{"compound": "Fe7Ni5", "space_group": "Pmm2", "method": "EAM (force field)", "remark": "without LO-TO splitting", "maximum zone-center phonon frequency (no LO-TO splitting) [cm⁻¹]": 304}
{"compound": "In₄AgI₅", "space_group": "R-3m", "method": "PET-OMat-S (machine-learned potential)", "remark": "without LO-TO splitting", "maximum zone-center phonon frequency (no LO-TO splitting) [cm⁻¹]": 101}
{"compound": "In₃CdZn₂Ba₆", "space_group": "Immm", "method": "PET-OMat-S (machine-learned potential)", "remark": "without LO-TO splitting", "maximum zone-center phonon frequency (no LO-TO splitting) [cm⁻¹]": 90}
{"compound": "SiGe₈C", "space_group": "R3m", "method": "MACE-MPA-0 (machine-learned potential)", "remark": "without LO-TO splitting", "maximum zone-center phonon frequency (no LO-TO splitting) [cm⁻¹]": 469}
{"compound": "K3TaSeTe3", "space_group": "R3m", "method": "PET-OMat-S (machine-learned potential)", "remark": "without LO-TO splitting", "maximum zone-center phonon frequency (no LO-TO splitting) [cm⁻¹]": 271}
{"compound": "Zr2NbSnS8", "space_group": "P2/m", "method": "rVV10", "remark": "without LO-TO splitting", "maximum zone-center phonon frequency (no LO-TO splitting) [cm⁻¹]": 327}
{"compound": "NiZn2Ga", "space_group": "P63/mmc", "method": "PET-OMat-S (machine-learned potential)", "remark": "without LO-TO splitting", "maximum zone-center phonon frequency (no LO-TO splitting) [cm⁻¹]": 244}
{"compound": "FeWMn₆", "space_group": "Amm2", "method": "PET-OMat-S (machine-learned potential)", "remark": "without LO-TO splitting", "maximum zone-center phonon frequency (no LO-TO splitting) [cm⁻¹]": 291}
{"compound": "rhombohedral S", "space_group": "R-3", "system": "at 1 GPa", "method": "r²SCAN+D3(BJ)", "remark": "without LO-TO splitting", "maximum zone-center phonon frequency (no LO-TO splitting) [cm⁻¹]": 474, "experiment": "S (R-3) at ambient pressure: highest zone-centre phonon = 471 cm⁻¹ (183 K, Raman)"}
{"compound": "CuPd₃Mg₄", "space_group": "R-3m", "method": "DFT-HSE06", "remark": "without LO-TO splitting", "maximum zone-center phonon frequency (no LO-TO splitting) [cm⁻¹]": 283}
{"compound": "NaCl-type ScP", "method": "DFT (LDA)", "remark": "without LO-TO splitting", "maximum zone-center phonon frequency (no LO-TO splitting) [cm⁻¹]": 333}
{"compound": "Ti2TaGe3", "space_group": "Cmmm", "method": "PET-MAD-S 1.6 (machine-learned potential)", "remark": "without LO-TO splitting", "maximum zone-center phonon frequency (no LO-TO splitting) [cm⁻¹]": 298}
{"compound": "GaAlNi₄Ti₂", "space_group": "P4/mmm", "method": "PET-OMat-S (machine-learned potential)", "remark": "without LO-TO splitting", "maximum zone-center phonon frequency (no LO-TO splitting) [cm⁻¹]": 325}
{"compound": "C₃₂H₁₆O₆", "space_group": "P2₁/c", "method": "PET-OMAD-S+D3(BJ) (machine-learned potential)", "remark": "without LO-TO splitting", "maximum zone-center phonon frequency (no LO-TO splitting) [cm⁻¹]": 3122}
{"compound": "Cu₃I₂ClBr₆", "space_group": "C2/m", "method": "DFT-PBEsol", "remark": "without LO-TO splitting", "maximum zone-center phonon frequency (no LO-TO splitting) [cm⁻¹]": 212}
{"compound": "Ca₂K₃F₇", "space_group": "I4/mmm", "method": "PET-MAD-S 1.6 (machine-learned potential)", "remark": "without LO-TO splitting", "maximum zone-center phonon frequency (no LO-TO splitting) [cm⁻¹]": 458}